Crystal  Symmetry  Case  Method  Remark  Result  measured
Ru3RhSn8  P422  -1% biaxial strain in the (100) plane  rev-vdW-DF2  -  density of electronic states g(E) within roughly 0.4 eV on either side of the Fermi level 0.561 states/eV per atom  -
trigonal hafnium tungsten oxide HfW2O8  P-3m1  -  HSE06+D3  -  calculated VBM–CBM gap 5.25 eV  -
cubic NiIn2 intermetallic  Fm-3m  +1% (001) biaxial strain  GGA-PBEsol  -  frequency of the lowest Γ-point optical mode (negative values denote imaginary frequencies) 134.1 cm-1  -
monoclinic Ca3Cl3S2SeTl3  Cm  +2% strain applied along the [100] axis  r2SCAN+rVV10  -  calculated VBM–CBM gap 2.80 eV  -
tetragonal hafnium rhodium copper silicide HfRhCuSi2  I-4m2  -  GGA-PBEsol  without LO-TO splitting  maximum zone-center phonon frequency (no LO-TO splitting) 537 cm-1  -
rhombohedral indium gallium scandium nitride InGaSc2N4  R3m  -  r²SCAN  -  frequency of the lowest Γ-point optical mode (negative values denote imaginary frequencies) 72.72 cm-1; orientationally averaged electronic relative permittivity εr,∞ 6.345; direction-averaged n(0) 2.519  -
orthorhombic Zr3Co intermetallic  Cmcm  +2.25% shear, axes [010] and [001]  GGA-PBEsol  without LO-TO splitting  maximum zone-center phonon frequency (no LO-TO splitting) 220 cm-1  -
scheelite-type ScVO4  I41/a  -  HSE  -  cell volume per atom 10.4 Å^3/atom  ScVO4 (I41/amd): volume 11.72 Å³/atom (diffraction)
trigonal O6SeSnSr  P312  keeping the CaSnSeO6 lattice  r2SCAN+D3(BJ)  -  εs 9.5  -
tetragonal Se3Sr4Te  I4/mmm  keeping the Ba4Se3Te lattice  LDA  -  calculated lowest direct bandgap 1.898 eV  -
triclinic Hg6S2SeTe3  P1  -  PET-MAD-S 1.6 (machine-learned potential)  -  transverse acoustic velocity vT in polycrystalline form 1.327 km/s; Debye temperature from elastic constants 141.3 K  -
orthorhombic indium aluminum phosphide InAl2P3  Imm2  +2.4% (001) biaxial strain  GFN1-xTB (tight binding)  -  E_strain 7.242 meV atom⁻¹; direction-averaged in-plane stress σip (positive for tension) 2.065 GPa  -
Ti2Ru3In  P4/mmm  -  r²SCAN  -  E_form -0.62 eV atom⁻¹  -
monoclinic STe5Zn6  Cm  -  M05-2X  -  calculated VBM–CBM gap 4.34 eV  -
tetragonal NiZnAl4 intermetallic  I4_1/amd  -  GGA-PBEsol  -  bulk modulus K 99 GPa  -
trigonal beryllium zinc telluride BeZn2Te3  P3m1  -  LDA+U  -  cell volume per atom 25.2 Å^3/atom  -
rhombohedral thorium nitride Th3N4  R-3m  -  GGA-PBEsol  -  unit-cell edge length a 3.854 angstrom; unit-cell parameter c 26.92 angstrom; mass density 10.82 g cm⁻³; mean nearest-neighbor separation 2.392 angstrom  a = 3.87, c = 27.39 Å (hexagonal), density 10.55 g/cm³ (hexagonal, X-ray)
rhombohedral Cd4STe4Zn  R3m  -1.5% (11-20) biaxial strain  r²SCAN  -  cell volume per atom 31.3 Å^3/atom  -
B2 HK  -  -1.2% (001) biaxial strain  optPBE-vdW  -  cell volume per atom 19.0 Å^3/atom  unstrained HK (Fm-3m): volume 23.15 Å³/atom (diffraction)
InGa3AsSb3  Cm  -  r²SCAN  without LO-TO splitting  maximum zone-center phonon frequency (no LO-TO splitting) 176 cm-1  -
orthorhombic As2In5P3  Imm2  -  optB88-vdW  -  E_form -0.21 eV atom⁻¹  -
LaAu2AgZn2  P-3m1  -  r²SCAN  doubtful  ρ0 × λ (∥ c) 17.64 10⁻¹⁶ Ω m²  -
monoclinic BrI3Sn  P2_1  -  HSE06+D3(BJ)  -  calculated VBM–CBM gap 2.77 eV  -
tetragonal calcium lead tin telluride CaPb2SnTe4  P4/mmm  under biaxial strain of +2.4% in the (001) plane, other dimensions fixed  GGA-PBEsol  doubtful  orientationally averaged electronic relative permittivity εr,∞ 23.16; direction-averaged n(0) 4.812  -